compound	space group	system	method	remark	formation energy from the elements [eV per atom]	expt.
Re2MoO9	I4/mmm	I4/mmm order with 67% unlike pairs	LDA	-	-2.22	-
Cu$_9$In$_2$Sn	P$\bar{3}$m1	-	RPBE	doubtful: it includes the strain energy of another functional's geometry	0.07	-
CsRbSnBrI5	Imm2	-	PET-MAD-S 1.6 (machine-learned potential)	-	-1.26	-
BaS	P63/mmc	started as NiAs type	r²SCAN	-	-2.33	BaS (Fm-3m): formation enthalpy = -460 kJ/mol (298 K, tabulated standard enthalpy)
In3NPAs	P3m1	-	r²SCAN	-	-0.12	-
Sn$_2$W$_2$S$_4$Te$_3$Se	-	sheet	r²SCAN	doubtful: it includes the strain energy of another functional's geometry	-0.15	-
Cu2InAlS4	I-4	-	PBEsol	-	-0.67	-
In$_5$GaN$_6$	P3m1	-	PET-OMat-S (machine-learned potential)	-	-0.02	-
SrHfSb$_2$Se$_2$	P4mm	-	PBEsol	-	-0.95	-
ordered Sn$_{0.5}$Si$_{0.5}$O$_2$	P2	-	PBE	doubtful: it includes the strain energy of another functional's geometry	-1.99	-
Ge$_2$Bi$_2$Te$_5$	Cm	-	PET-MAD-S 1.6 (machine-learned potential)	-	-0.11	Ge2Bi2Te5 (P-3m1): formation enthalpy = -210 kJ/mol (powder, 298 K, EMF of concentration cells)
BaSrGe$_2$S$_6$	P$\bar{6}$m2	-	PBE	-	-0.86	-
CrMoN$_2$	Pmm2	-	PBEsol	-	-0.63	-
In$_6$P$_2$As$_3$Sb	P3m1	-	PET-OMAD-S (machine-learned potential)	-	-0.04	-
CaCl2-type calcium bromide	Pnnm	-	r²SCAN	doubtful: it includes the strain energy of another functional's geometry	-2.42	formation enthalpy = -682.8 kJ/mol
ScGaO$_3$	R32	-	PBEsol	-	-2.74	-
TaNbWSi$_6$	P2	-	PBE	-	-0.44	-
B$_2$NP	P3m1	-	r²SCAN	-	-0.32	-
Li$_2$PbTa$_2$O$_7$	I4/mmm	-	SevenNet-0 (machine-learned potential)	-	-2.48	-
NaSb	P21/c	-	PBEsol+D3(BJ)	doubtful: it includes the strain energy of another functional's geometry	-0.29	formation enthalpy = -66.11 kJ/mol, or -0.3426 eV/atom (selected value of Hultgren et al.)
CaAl$_2$S$_4$ (calcium thioaluminate)	Fd$\bar{3}$m	-	PBEsol	-	-1.29	-
Ge3Si3N8	C2	-	PET-OMat-S (machine-learned potential)	-	-0.55	-
MgAl$_2$HfO$_6$	P4/mmm	-	PBEsol	-	-2.78	-
ordered NbS0.5Se0.5Te	P3m1, trigonal	-	rev-vdW-DF2	-	-0.71	-